Simulation summary

When Pt$_2$TiGa [I4/mmm] is calculated with r²SCAN, the V/N is 15.0 Å3/atom.

When Sr$_2$AsCl [R-3m] is calculated with r²SCAN, the V/N is 31.3 Å3/atom.

When SrScSiH [P-6m2] is calculated with HSE, the V/N is 20.8 Å3/atom.

We ran r²SCAN+rVV10 on Zn$_4$SbPI$_2$ [P2$_1$] and found that its V/N is 27.8 Å3/atom.

Measurements on PdBe (Pm-3m) find a volume of 11.13 Å³/atom (diffraction). When B2 PdBe [Pm-3m] is calculated with r²SCAN, the V/N is 11.2 Å3/atom.

Experiment gives Rb2HgO2 (I4/mmm) a volume of 24.20 Å³/atom (diffraction). We ran r²SCAN on Rb$_2$HgO$_2$ [R-3m] and found that its V/N is 30.0 Å3/atom.

When ScRhGe [P-62m] is calculated with r²SCAN, the V/N is 16.4 Å3/atom.

We ran r²SCAN+rVV10 on KTlTe$_3$ [Imm2] and found that its V/N is 34.9 Å3/atom.